At the vdW-DF-C09 level, intermetallic IrGa2 (Fm-3m, no. 225) shows a volume of 17.1 Å³/atom. In experiments on IrGa2 (Cmcm), the volume is 15.32 Å³/atom (diffraction).

At the DFT (PBEsol) level, intermetallic LaPtGa (P6_3/mmc, no. 194) shows a volume of 21.8 Å³/atom.

According to HISS, InGa2B2Sb5 (R3m) (at 1.5 GPa) has a volume of 24.5 Å³/atom.

According to DFT (r2SCAN), MnAl2Te4 (I-42m) has a volume of 31.9 Å³/atom.